Relaxed structures from a DFT study of Bi on Al's site in AlF3 (R-3c)

They can include metastable forms and reference structures, such as a clean host or a free molecule. Learned potentials proposed many of the starting structures, and made any amorphous part.

A periodic cell (Al15BiF48, charge +2), relaxed in HSE06:
64
Lattice="-4.884 -8.4593 0 -9.768 0 0 -4.884 -2.8198 -8.323" pbc="T T T"
F -11.116 -8.168 -7.352
F -6.902 -5.545 -7.353
F -11.281 -3.207 -7.354
F -14.301 -9.89 -7.273
F -16.063 -8.048 -7.274
F -13.587 -7.443 -7.275
F -9.078 -9.819 -7.192
F -8.736 -7.356 -7.223
F -11.768 -5.675 -7.221
F -13.729 -4.146 -7.194
F -8.796 -3.889 -7.221
F -6.493 -2.955 -7.193
Al -14.65 -8.459 -6.24
Al -9.788 -8.332 -6.153
Al -12.087 -4.274 -6.153
Al -7.422 -4.312 -6.153
F -10.787 -9.532 -5.268
F -5.883 -4.579 -5.269
F -12.625 -2.807 -5.27
F -15.707 -9.476 -5.204
F -13.239 -8.867 -5.206
F -15.001 -7.033 -5.206
F -10.333 -6.981 -5.191
F -8.319 -5.46 -5.191
F -10.643 -4.476 -5.191
F -8.389 -8.74 -5.117
F -13.139 -5.279 -5.116
F -7.767 -2.897 -5.117
Al -14.65 -5.64 -4.163
Al -9.766 -5.64 -4.163
Al -12.208 -1.41 -4.163
Al -7.324 -1.41 -4.163
F -11.764 -8.382 -3.208
F -6.393 -6 -3.21
F -11.143 -2.539 -3.208
F -6.906 -8.473 -3.055
F -8.888 -6.803 -3.134
F -13.649 -6.7 -3.056
F -11.212 -5.819 -3.135
F -9.198 -4.298 -3.134
F -4.531 -4.246 -3.12
F -6.293 -2.412 -3.12
F -3.825 -1.803 -3.122
F -8.744 -1.748 -3.058
Al -12.109 -6.967 -2.173
Al -7.444 -7.006 -2.173
Al -9.744 -2.946 -2.173
Al -4.882 -2.82 -2.085
F -13.039 -8.324 -1.133
F -10.736 -7.39 -1.104
F -5.803 -7.133 -1.132
F -7.763 -5.604 -1.105
F -10.796 -3.923 -1.103
F -3.469 -3.232 -1.052
F -10.454 -1.46 -1.134
F -5.23 -1.39 -1.052
F -8.251 -8.072 -0.972
F -12.629 -5.734 -0.973
F -5.944 -3.837 -1.05
F -8.415 -3.112 -0.973
Al -12.208 -4.23 -0.001
Al -7.324 -4.23 -0.001
Bi -9.766 0 -0.002
Al -4.882 0 -0.001

A periodic cell (Al15BiF48, charge +1, net moment 1 μB), relaxed in HSE06 with forces of up to 0.26 eV/Å left:
64
Lattice="-4.884 -8.4593 0 -9.768 0 0 -4.884 -2.8198 -8.323" pbc="T T T"
F -11.125 -8.166 -7.353
F -6.901 -5.557 -7.353
F -11.271 -3.206 -7.356
F -14.29 -9.892 -7.272
F -16.069 -8.06 -7.272
F -13.594 -7.436 -7.275
F -8.735 -7.31 -7.224
F -11.726 -5.703 -7.222
F -8.836 -3.915 -7.223
F -9.052 -9.729 -7.144
F -13.662 -4.218 -7.145
F -6.584 -2.978 -7.141
Al -14.649 -8.462 -6.246
Al -9.764 -8.357 -6.173
Al -12.117 -4.286 -6.174
Al -7.415 -4.283 -6.172
F -10.789 -9.544 -5.271
F -5.874 -4.578 -5.273
F -12.63 -2.802 -5.275
F -15.703 -9.477 -5.211
F -13.239 -8.868 -5.214
F -15 -7.038 -5.215
F -10.307 -6.997 -5.2
F -8.321 -5.433 -5.2
F -10.668 -4.496 -5.2
F -8.378 -8.71 -5.077
F -13.116 -5.306 -5.075
F -7.802 -2.907 -5.075
Al -14.649 -5.642 -4.168
Al -9.766 -5.642 -4.169
Al -12.207 -1.413 -4.168
Al -7.324 -1.413 -4.167
F -11.73 -8.378 -3.258
F -6.416 -5.977 -3.261
F -11.153 -2.575 -3.259
F -6.9 -8.481 -3.06
F -8.864 -6.789 -3.137
F -13.657 -6.706 -3.061
F -11.21 -5.851 -3.137
F -9.224 -4.288 -3.137
F -4.531 -4.247 -3.119
F -6.292 -2.417 -3.119
F -3.827 -1.807 -3.124
F -8.743 -1.74 -3.062
Al -12.114 -7 -2.162
Al -7.415 -6.996 -2.164
Al -9.768 -2.93 -2.164
Al -4.881 -2.822 -2.088
F -12.943 -8.305 -1.189
F -5.869 -7.061 -1.193
F -10.484 -1.56 -1.191
F -10.692 -7.368 -1.113
F -7.805 -5.58 -1.115
F -10.796 -3.977 -1.112
F -5.938 -3.847 -1.059
F -3.462 -3.224 -1.063
F -5.239 -1.391 -1.064
F -8.257 -8.077 -0.98
F -12.63 -5.728 -0.982
F -8.407 -3.118 -0.983
Al -12.207 -4.233 -0.006
Al -7.324 -4.232 -0.006
Bi -9.764 -0.006 -0.002
Al -4.88 -0.002 -0.006

A periodic cell (Al15BiF48), relaxed in HSE06:
64
Lattice="-4.884 -8.4593 0 -9.768 0 0 -4.884 -2.8198 -8.323" pbc="T T T"
F -14.279 -9.889 -7.257
F -11.138 -8.155 -7.344
F -16.072 -8.066 -7.259
F -13.599 -7.425 -7.26
F -6.901 -5.569 -7.344
F -11.259 -3.196 -7.345
F -8.736 -7.269 -7.217
F -11.692 -5.717 -7.216
F -8.87 -3.934 -7.217
F -9.018 -9.665 -7.098
F -13.629 -4.279 -7.093
F -6.656 -2.974 -7.096
Al -14.649 -8.459 -6.242
Al -9.747 -8.372 -6.179
Al -12.141 -4.29 -6.179
Al -7.409 -4.257 -6.179
F -10.794 -9.55 -5.267
F -5.864 -4.576 -5.268
F -12.637 -2.792 -5.27
F -15.705 -9.469 -5.21
F -13.245 -8.869 -5.212
F -14.993 -7.038 -5.212
F -10.289 -7.001 -5.201
F -8.324 -5.412 -5.201
F -10.683 -4.506 -5.201
F -8.377 -8.681 -5.024
F -13.092 -5.32 -5.021
F -7.826 -2.917 -5.022
Al -17.092 -9.868 -4.161
Al -14.648 -5.64 -4.16
Al -9.765 -5.64 -4.17
Al -7.326 -1.411 -4.16
F -11.7 -8.36 -3.308
F -6.444 -5.954 -3.309
F -11.156 -2.608 -3.31
F -6.892 -8.481 -3.05
F -8.85 -6.775 -3.134
F -11.206 -5.865 -3.134
F -9.24 -4.28 -3.134
F -4.538 -4.243 -3.106
F -6.288 -2.407 -3.106
F -3.823 -1.81 -3.109
F -8.745 -1.73 -3.051
F -13.663 -6.709 -3.05
Al -12.104 -7.023 -2.148
Al -7.397 -6.973 -2.148
Al -9.796 -2.923 -2.149
Al -4.882 -2.819 -2.077
F -12.822 -8.318 -1.22
F -5.915 -6.949 -1.223
F -10.56 -1.654 -1.224
F -10.635 -7.332 -1.114
F -7.863 -5.545 -1.116
F -10.797 -4.04 -1.115
F -5.942 -3.846 -1.06
F -3.461 -3.224 -1.061
F -5.241 -1.385 -1.063
F -8.257 -8.074 -0.976
F -12.63 -5.726 -0.976
F -8.411 -3.115 -0.977
Bi -14.651 -8.462 -0.035
Al -9.76 -8.456 0
Al -12.207 -4.236 0
Al -7.33 -4.226 -0.001

A periodic cell (Al15BiF48, charge -1, net moment 1 μB), relaxed in HSE06 with forces of up to 0.35 eV/Å left:
64
Lattice="-4.884 -8.4593 0 -9.768 0 0 -4.884 -2.8198 -8.323" pbc="T T T"
Al -14.634 -11.272 -8.32
Al -17.092 -7.063 -8.319
Al -12.22 -7.044 -8.321
F -11.177 -8.14 -7.313
F -6.893 -5.616 -7.309
F -11.221 -3.168 -7.309
F -14.247 -9.893 -7.235
F -8.935 -9.517 -7.237
F -16.086 -8.092 -7.24
F -13.61 -7.402 -7.24
F -8.758 -7.18 -7.22
F -11.608 -5.743 -7.22
F -13.535 -4.412 -7.238
F -8.938 -4.005 -7.224
F -6.83 -2.983 -7.24
Al -14.649 -8.461 -6.237
Al -9.733 -8.385 -6.228
Al -12.156 -4.294 -6.226
Al -7.406 -4.24 -6.229
F -10.786 -9.553 -5.275
F -5.865 -4.565 -5.278
F -12.645 -2.797 -5.279
F -15.694 -9.476 -5.196
F -13.245 -8.855 -5.196
F -15.003 -7.044 -5.199
F -10.258 -7.024 -5.196
F -8.32 -5.372 -5.195
F -10.718 -4.523 -5.194
F -8.369 -8.696 -5.04
F -13.112 -5.317 -5.042
F -7.816 -2.902 -5.04
Al -7.327 -9.865 -4.16
Al -14.644 -5.639 -4.16
Al -9.765 -5.641 -4.18
Al -7.327 -1.416 -4.159
F -11.713 -8.384 -3.277
F -6.422 -5.952 -3.289
F -11.17 -2.588 -3.286
F -8.817 -6.755 -3.149
F -11.205 -5.905 -3.149
F -9.275 -4.263 -3.147
F -4.528 -4.238 -3.11
F -6.289 -2.422 -3.112
F -3.835 -1.803 -3.114
F -6.894 -8.465 -3.038
F -13.646 -6.714 -3.038
F -8.756 -1.743 -3.035
Al -12.084 -7.037 -2.101
Al -7.392 -6.949 -2.105
Al -9.821 -2.931 -2.103
Al -4.882 -2.818 -2.073
F -10.54 -7.254 -1.115
F -6.028 -6.759 -1.067
F -7.97 -5.504 -1.119
F -10.779 -4.158 -1.118
F -5.943 -3.861 -1.074
F -3.448 -3.213 -1.073
F -10.673 -1.854 -1.058
F -5.26 -1.375 -1.08
F -12.588 -8.303 -1.043
F -8.271 -8.093 -0.998
F -12.64 -5.703 -0.996
F -8.39 -3.119 -0.994
Bi -14.665 -8.454 -0.179

A periodic cell (Al15BiF48, charge -3, net moment 1 μB), relaxed in HSE06 with forces of up to 0.10 eV/Å left:
64
Lattice="-4.884 -8.4593 0 -9.768 0 0 -4.884 -2.8198 -8.323" pbc="T T T"
Al -17.075 -7.115 -8.293
Al -12.15 -7.07 -8.243
F -6.934 -5.639 -7.29
F -8.811 -3.956 -7.291
F -11.127 -3.207 -7.349
F -14.265 -9.892 -7.201
F -9.133 -9.843 -7.162
F -16.05 -8.122 -7.209
F -11.155 -8.145 -7.223
F -13.601 -7.423 -7.21
F -8.693 -7.384 -7.195
F -11.701 -5.705 -7.176
F -13.548 -4.071 -7.216
F -6.75 -2.761 -6.918
Al -9.663 -8.586 -6.202
Al -14.631 -8.481 -6.17
Al -12.177 -4.185 -6.231
Al -7.341 -4.176 -6.212
F -5.798 -4.539 -5.319
F -13.171 -8.864 -5.207
F -10.15 -7.117 -5.174
F -14.995 -7.013 -5.211
F -8.32 -5.366 -5.236
F -10.708 -4.612 -5.215
F -12.481 -2.768 -5.219
F -10.749 -9.597 -5.148
F -15.623 -9.455 -5.079
F -13.134 -5.264 -5.076
F -8.297 -8.791 -5.005
F -7.855 -2.991 -4.924
Al -9.743 -5.689 -4.17
Al -4.875 -5.61 -4.173
Al -7.278 -1.47 -4.145
Al -2.37 -1.399 -3.862
F -6.479 -5.707 -3.369
F -10.978 -2.753 -3.386
F -4.053 -1.975 -3.377
F -6.763 -8.09 -3.281
F -11.696 -8.443 -3.215
F -13.637 -6.727 -3.126
F -8.775 -6.724 -3.091
F -11.197 -5.991 -3.13
F -9.228 -4.343 -3.079
F -8.663 -1.759 -3.123
F -4.481 -4.309 -3.044
F -6.34 -2.528 -3.021
Al -12.185 -7.108 -2.071
Al -7.24 -6.816 -2.104
Al -9.694 -2.912 -2.073
Al -4.859 -2.855 -2.07
F -2.404 -1.393 -1.994
F -5.79 -6.548 -1.268
F -12.908 -8.285 -1.088
F -10.644 -7.349 -1.083
F -10.775 -4.086 -1.053
F -5.133 -1.351 -1.133
F -8.239 -7.891 -0.953
F -12.596 -5.728 -0.987
F -7.898 -5.503 -1.039
F -5.853 -3.84 -0.955
F -3.486 -3.319 -1.019
F -8.211 -3.188 -0.997
Bi -10.283 -0.772 -0.711
Al -9.683 -8.427 -0.021

A periodic cell (Al15BiF48, charge +2), relaxed in DD-RSH-CAM with forces of up to 0.12 eV/Å left:
64
Lattice="-4.884 -8.4593 0 -9.768 0 0 -4.884 -2.8198 -8.323" pbc="T T T"
F -11.049 -8.075 -7.374
F -7.017 -5.534 -7.373
F -11.233 -3.312 -7.374
F -14.446 -9.888 -7.278
F -15.989 -7.924 -7.278
F -13.517 -7.569 -7.28
F -9.198 -9.825 -7.2
F -8.664 -7.446 -7.195
F -11.883 -5.692 -7.192
F -13.676 -4.037 -7.201
F -8.754 -3.781 -7.193
F -6.43 -3.056 -7.201
Al -14.65 -8.459 -6.242
Al -9.783 -8.336 -6.154
Al -12.093 -4.276 -6.154
Al -7.423 -4.307 -6.154
F -10.859 -9.446 -5.291
F -5.922 -4.685 -5.292
F -12.514 -2.787 -5.293
F -15.78 -9.35 -5.205
F -13.311 -8.994 -5.208
F -14.855 -7.033 -5.207
F -10.236 -6.986 -5.189
F -8.363 -5.373 -5.187
F -10.697 -4.558 -5.189
F -8.462 -8.836 -5.095
F -13.187 -5.168 -5.095
F -7.648 -2.912 -5.096
Al -14.65 -5.64 -4.163
Al -9.765 -5.64 -4.163
Al -12.208 -1.41 -4.162
Al -7.324 -1.41 -4.162
F -11.883 -8.367 -3.23
F -6.345 -6.111 -3.23
F -11.07 -2.443 -3.23
F -8.834 -6.721 -3.136
F -11.168 -5.906 -3.138
F -9.296 -4.293 -3.136
F -4.677 -4.246 -3.118
F -6.22 -2.285 -3.118
F -3.751 -1.929 -3.12
F -7.018 -8.492 -3.032
F -13.609 -6.594 -3.033
F -8.672 -1.834 -3.035
Al -12.109 -6.972 -2.172
Al -7.439 -7.003 -2.171
Al -9.748 -2.943 -2.171
Al -4.882 -2.82 -2.084
F -13.103 -8.222 -1.125
F -10.778 -7.497 -1.133
F -5.856 -7.243 -1.123
F -7.648 -5.588 -1.132
F -10.868 -3.833 -1.131
F -10.336 -1.454 -1.126
F -12.515 -5.745 -0.952
F -6.014 -3.712 -1.045
F -3.542 -3.356 -1.048
F -8.482 -3.205 -0.952
F -5.086 -1.391 -1.048
F -8.298 -7.967 -0.95
Al -12.208 -4.229 -0.001
Al -7.324 -4.229 -0.001
Bi -9.765 -0.001 -0.002
Al -4.882 0 -0.001

A periodic cell (Al15BiF48, charge +1, net moment 1 μB), relaxed in DD-RSH-CAM with forces of up to 0.23 eV/Å left:
64
Lattice="-4.884 -8.4593 0 -9.768 0 0 -4.884 -2.8198 -8.323" pbc="T T T"
F -11.058 -8.079 -7.381
F -7.011 -5.543 -7.381
F -11.229 -3.308 -7.383
F -14.437 -9.89 -7.277
F -15.993 -7.934 -7.277
F -13.522 -7.565 -7.281
F -8.663 -7.402 -7.194
F -11.842 -5.72 -7.19
F -8.793 -3.806 -7.192
F -9.162 -9.748 -7.135
F -13.623 -4.114 -7.135
F -6.513 -3.065 -7.135
Al -14.649 -8.462 -6.248
Al -9.764 -8.361 -6.173
Al -12.121 -4.283 -6.173
Al -7.411 -4.282 -6.173
F -10.864 -9.454 -5.29
F -5.914 -4.688 -5.292
F -12.514 -2.782 -5.294
F -15.778 -9.349 -5.213
F -13.313 -8.996 -5.218
F -14.851 -7.037 -5.218
F -10.218 -6.999 -5.199
F -8.364 -5.355 -5.199
F -10.714 -4.572 -5.199
F -8.454 -8.805 -5.054
F -13.16 -5.193 -5.052
F -7.681 -2.925 -5.054
Al -14.649 -5.642 -4.168
Al -9.766 -5.642 -4.169
Al -12.207 -1.412 -4.168
Al -7.324 -1.413 -4.167
F -11.851 -8.36 -3.281
F -6.371 -6.091 -3.285
F -11.077 -2.479 -3.281
F -8.818 -6.713 -3.137
F -11.167 -5.929 -3.138
F -9.314 -4.286 -3.137
F -4.679 -4.248 -3.116
F -6.218 -2.288 -3.117
F -3.752 -1.935 -3.121
F -7.015 -8.502 -3.041
F -13.617 -6.597 -3.042
F -8.668 -1.83 -3.044
Al -12.119 -7.002 -2.163
Al -7.412 -6.999 -2.164
Al -9.767 -2.924 -2.163
Al -4.881 -2.822 -2.087
F -13.016 -8.218 -1.197
F -5.908 -7.167 -1.202
F -10.371 -1.538 -1.2
F -10.736 -7.477 -1.144
F -7.689 -5.563 -1.145
F -10.868 -3.884 -1.142
F -6.009 -3.72 -1.054
F -3.537 -3.35 -1.058
F -5.093 -1.394 -1.059
F -8.3 -7.975 -0.952
F -12.52 -5.742 -0.955
F -8.474 -3.206 -0.955
Al -12.207 -4.232 -0.006
Al -7.324 -4.232 -0.006
Bi -9.765 -0.004 -0.002
Al -4.881 -0.002 -0.006

A periodic cell (Al15BiF48), relaxed in DD-RSH-CAM with forces of up to 0.16 eV/Å left:
64
Lattice="-4.884 -8.4593 0 -9.768 0 0 -4.884 -2.8198 -8.323" pbc="T T T"
F -11.067 -8.077 -7.376
F -7.006 -5.546 -7.376
F -11.227 -3.297 -7.378
F -14.425 -9.888 -7.263
F -16 -7.942 -7.263
F -13.528 -7.55 -7.266
F -8.667 -7.351 -7.184
F -11.799 -5.736 -7.182
F -8.833 -3.832 -7.183
F -9.102 -9.683 -7.064
F -13.601 -4.196 -7.06
F -6.599 -3.041 -7.063
Al -14.65 -8.459 -6.242
Al -9.75 -8.371 -6.171
Al -12.139 -4.288 -6.17
Al -7.409 -4.259 -6.17
F -10.868 -9.46 -5.285
F -5.906 -4.684 -5.286
F -12.522 -2.772 -5.288
F -15.78 -9.34 -5.212
F -13.319 -8.998 -5.214
F -14.847 -7.037 -5.215
F -10.214 -6.998 -5.2
F -8.364 -5.349 -5.2
F -10.717 -4.571 -5.2
F -8.452 -8.763 -4.99
F -13.125 -5.214 -4.985
F -7.718 -2.941 -4.988
Al -7.324 -9.867 -4.161
Al -14.647 -5.64 -4.16
Al -9.766 -5.64 -4.169
Al -7.326 -1.411 -4.16
F -11.81 -8.338 -3.341
F -6.408 -6.062 -3.343
F -11.081 -2.522 -3.342
F -8.816 -6.709 -3.136
F -11.167 -5.928 -3.136
F -9.315 -4.283 -3.136
F -4.682 -4.245 -3.103
F -6.216 -2.281 -3.104
F -3.75 -1.936 -3.106
F -7.004 -8.5 -3.032
F -13.623 -6.604 -3.032
F -8.673 -1.816 -3.033
Al -12.106 -7.021 -2.157
Al -7.399 -6.975 -2.158
Al -9.793 -2.923 -2.158
Al -4.882 -2.82 -2.078
F -12.878 -8.254 -1.25
F -5.943 -7.029 -1.254
F -10.477 -1.637 -1.255
F -7.758 -5.526 -1.151
F -10.67 -7.433 -1.15
F -10.867 -3.959 -1.149
F -6.011 -3.723 -1.056
F -3.532 -3.346 -1.058
F -5.098 -1.387 -1.059
F -8.288 -7.976 -0.944
F -12.528 -5.748 -0.946
F -8.479 -3.191 -0.946
Bi -14.649 -8.462 -0.023
Al -9.76 -8.456 -0.001
Al -12.208 -4.236 -0.001
Al -7.33 -4.226 -0.001

A periodic cell (Al15BiF48, charge -3, net moment 1 μB), relaxed in DD-RSH-CAM with forces of up to 0.14 eV/Å left:
64
Lattice="-4.884 -8.4593 0 -9.768 0 0 -4.884 -2.8198 -8.323" pbc="T T T"
Al -17.069 -7.097 -8.295
Al -12.152 -7.072 -8.244
F -11.087 -3.311 -7.375
F -7.03 -5.606 -7.316
F -8.77 -3.854 -7.258
F -14.382 -9.892 -7.231
F -11.084 -8.063 -7.243
F -15.977 -7.994 -7.218
F -13.532 -7.537 -7.201
F -8.623 -7.448 -7.18
F -11.809 -5.72 -7.159
F -13.516 -3.993 -7.208
F -9.199 -9.822 -7.124
F -6.672 -2.819 -6.847
Al -9.659 -8.564 -6.183
Al -14.63 -8.494 -6.177
Al -12.181 -4.183 -6.233
Al -7.343 -4.181 -6.188
F -5.841 -4.651 -5.338
F -13.235 -9 -5.212
F -10.075 -7.102 -5.172
F -14.858 -7.04 -5.193
F -8.367 -5.3 -5.23
F -10.76 -4.676 -5.206
F -12.38 -2.763 -5.234
F -10.796 -9.503 -5.142
F -15.687 -9.366 -5.101
F -13.182 -5.164 -5.059
F -8.349 -8.863 -4.98
F -7.743 -3.012 -4.875
Al -9.749 -5.683 -4.169
Al -4.876 -5.617 -4.176
Al -7.273 -1.47 -4.136
Al -2.371 -1.405 -3.856
F -6.458 -5.822 -3.419
F -10.907 -2.651 -3.411
F -3.978 -2.082 -3.375
F -6.867 -8.135 -3.256
F -11.816 -8.425 -3.235
F -13.59 -6.621 -3.111
F -8.75 -6.65 -3.092
F -11.156 -6.052 -3.129
F -9.306 -4.34 -3.086
F -8.595 -1.854 -3.093
F -4.632 -4.311 -3.042
F -6.271 -2.403 -3.006
Al -12.182 -7.097 -2.076
Al -7.249 -6.822 -2.116
Al -9.683 -2.91 -2.092
Al -4.85 -2.857 -2.067
F -2.401 -1.44 -1.979
F -5.799 -6.569 -1.332
F -12.979 -8.2 -1.116
F -10.675 -7.461 -1.114
F -7.818 -5.499 -1.053
F -10.829 -3.979 -1.078
F -5.013 -1.373 -1.119
F -8.268 -7.855 -0.962
F -12.478 -5.728 -0.97
F -5.916 -3.743 -0.957
F -3.53 -3.408 -1.032
F -8.297 -3.266 -0.969
Bi -10.292 -0.764 -0.742
Al -9.68 -8.439 -0.028

A periodic cell (Al15BiF48, charge -4), relaxed in DD-RSH-CAM with forces of up to 0.23 eV/Å left:
64
Lattice="-4.884 -8.4593 0 -9.768 0 0 -4.884 -2.8198 -8.323" pbc="T T T"
Al -17.085 -7.161 -8.268
Al -12.149 -7.089 -8.233
F -8.658 -3.858 -7.363
F -11.023 -3.381 -7.398
F -13.465 -3.978 -7.253
F -14.406 -9.933 -7.212
F -16.002 -8.128 -7.222
F -11.104 -8.081 -7.219
F -13.544 -7.59 -7.224
F -8.684 -7.6 -7.233
F -7.105 -5.836 -7.19
F -11.829 -5.755 -7.122
F -9.276 -9.942 -6.986
F -11.893 -10.667 -6.864
Al -7.032 -3.896 -6.56
Al -14.636 -8.526 -6.174
Al -12.153 -4.181 -6.243
Al -9.696 -8.6 -6.145
F -5.76 -4.539 -5.419
F -14.859 -7.018 -5.259
F -12.336 -2.749 -5.272
F -13.26 -9.011 -5.174
F -10.068 -7.116 -5.172
F -8.407 -5.269 -5.207
F -10.786 -4.676 -5.182
F -15.673 -9.376 -5.065
F -13.182 -5.128 -5.07
F -10.774 -9.485 -5.027
F -8.344 -8.855 -4.936
F -7.591 -3.051 -4.891
Al -9.691 -5.663 -4.182
Al -4.888 -5.591 -4.23
Al -7.302 -1.52 -4.117
Al -2.385 -1.386 -3.837
F -6.459 -5.818 -3.505
F -3.977 -2.172 -3.425
F -6.797 -8.127 -3.261
F -10.963 -2.631 -3.324
F -11.854 -8.459 -3.224
F -13.58 -6.621 -3.179
F -8.713 -6.65 -3.081
F -11.129 -6.09 -3.146
F -8.645 -1.897 -3.061
F -9.35 -4.323 -3.027
F -4.664 -4.341 -3.021
F -6.286 -2.401 -2.941
Al -12.187 -7.108 -2.102
Al -7.18 -6.815 -2.136
Al -4.836 -2.872 -2.063
Al -9.735 -2.91 -1.995
F -2.53 -1.382 -2.004
F -5.729 -6.469 -1.384
F -4.984 -1.362 -1.159
F -12.931 -8.184 -1.101
F -10.645 -7.458 -1.128
F -7.781 -5.473 -1.087
F -8.25 -7.803 -0.981
F -12.5 -5.743 -1.008
F -10.822 -4.075 -1.049
F -3.515 -3.428 -1.035
F -5.902 -3.716 -0.908
F -8.307 -3.249 -0.921
Bi -0.704 -0.831 -0.551
Al -9.638 -8.437 -0.058

A periodic cell (Al15BiF48, charge -4), relaxed in HSE06 with forces of up to 0.34 eV/Å left:
64
Lattice="-4.884 -8.4593 0 -9.768 0 0 -4.884 -2.8198 -8.323" pbc="T T T"
Al -17.086 -7.174 -8.255
Al -12.155 -7.075 -8.234
F -8.684 -3.919 -7.375
F -11.064 -3.289 -7.387
F -13.508 -4.048 -7.261
F -14.322 -9.917 -7.192
F -16.088 -8.252 -7.197
F -11.174 -8.142 -7.205
F -13.617 -7.473 -7.227
F -8.76 -7.495 -7.239
F -9.195 -9.918 -7.06
F -6.972 -5.874 -7.146
F -11.727 -5.736 -7.136
F -11.87 -10.648 -6.905
Al -7.01 -3.901 -6.591
Al -9.704 -8.605 -6.167
Al -14.647 -8.509 -6.165
Al -12.157 -4.182 -6.245
F -5.706 -4.444 -5.378
F -14.984 -7.003 -5.256
F -12.426 -2.742 -5.271
F -13.201 -8.9 -5.183
F -10.175 -7.138 -5.161
F -8.373 -5.373 -5.227
F -10.736 -4.602 -5.194
F -13.134 -5.228 -5.08
F -10.722 -9.584 -5.041
F -15.613 -9.466 -5.035
F -8.297 -8.789 -4.967
F -7.706 -3.057 -4.944
Al -9.696 -5.678 -4.19
Al -4.886 -5.591 -4.216
Al -7.307 -1.535 -4.135
Al -2.382 -1.382 -3.848
F -6.483 -5.699 -3.443
F -4.044 -2.092 -3.439
F -6.697 -8.075 -3.288
F -11.039 -2.741 -3.311
F -11.75 -8.481 -3.212
F -13.633 -6.731 -3.178
F -8.748 -6.723 -3.078
F -11.183 -6.024 -3.146
F -8.71 -1.824 -3.103
F -4.51 -4.358 -3.001
F -9.274 -4.328 -3.037
F -6.348 -2.528 -2.956
Al -12.192 -7.124 -2.092
Al -7.183 -6.8 -2.125
Al -4.835 -2.871 -2.063
Al -9.751 -2.924 -1.992
F -2.532 -1.325 -2.018
F -5.733 -6.461 -1.314
F -5.073 -1.335 -1.177
F -12.877 -8.27 -1.078
F -10.623 -7.358 -1.104
F -7.858 -5.461 -1.079
F -8.217 -7.82 -0.958
F -12.611 -5.746 -1.009
F -10.765 -4.176 -1.016
F -3.459 -3.338 -1.014
F -5.845 -3.79 -0.902
F -8.24 -3.164 -0.947
Bi -0.7 -0.825 -0.573
Al -9.642 -8.419 -0.051

A periodic cell (Al15BiF48, charge -1, net moment 1 μB), relaxed in HSE06 with forces of up to 0.42 eV/Å left:
64
Lattice="-4.884 -8.4593 0 -9.768 0 0 -4.884 -2.8198 -8.323" pbc="T T T"
Al -14.612 -11.257 -8.313
Al -17.093 -7.093 -8.311
Al -12.245 -7.029 -8.312
F -11.208 -8.118 -7.304
F -6.901 -5.651 -7.302
F -11.187 -3.153 -7.302
F -14.234 -9.878 -7.229
F -9.037 -9.641 -7.192
F -16.085 -8.11 -7.229
F -13.63 -7.393 -7.231
F -8.76 -7.259 -7.236
F -11.674 -5.703 -7.235
F -13.588 -4.262 -7.202
F -8.867 -3.959 -7.237
F -6.669 -3.012 -7.192
Al -14.65 -8.46 -6.221
Al -9.757 -8.432 -6.236
Al -12.185 -4.25 -6.237
Al -7.356 -4.238 -6.234
F -10.807 -9.556 -5.254
F -5.854 -4.583 -5.257
F -12.635 -2.779 -5.256
F -15.694 -9.468 -5.176
F -13.253 -8.86 -5.177
F -15 -7.049 -5.179
F -10.254 -7.032 -5.222
F -8.319 -5.368 -5.221
F -10.727 -4.523 -5.221
F -8.381 -8.702 -5.042
F -13.113 -5.304 -5.047
F -7.807 -2.91 -5.041
Al -7.336 -9.855 -4.154
Al -14.632 -5.636 -4.154
Al -9.768 -5.641 -4.221
Al -7.331 -1.428 -4.152
F -11.71 -8.384 -3.28
F -6.423 -5.95 -3.289
F -11.171 -2.587 -3.283
F -8.828 -6.75 -3.167
F -11.198 -5.901 -3.168
F -9.277 -4.274 -3.167
F -4.532 -4.24 -3.093
F -6.287 -2.415 -3.093
F -3.829 -1.808 -3.095
F -6.919 -8.452 -3.028
F -13.623 -6.698 -3.032
F -8.756 -1.771 -3.03
Al -12.045 -7.038 -2.109
Al -7.416 -6.913 -2.114
Al -9.837 -2.969 -2.113
Al -4.882 -2.82 -2.059
F -10.5 -7.245 -1.132
F -6.056 -6.695 -1.055
F -8.003 -5.475 -1.131
F -10.79 -4.196 -1.129
F -5.963 -3.844 -1.062
F -3.453 -3.243 -1.063
F -5.227 -1.368 -1.065
F -12.53 -8.316 -1.037
F -8.235 -8.067 -0.974
F -12.633 -5.746 -0.976
F -8.427 -3.104 -0.974
F -10.706 -1.907 -1.044
Bi -14.64 -8.445 -0.44
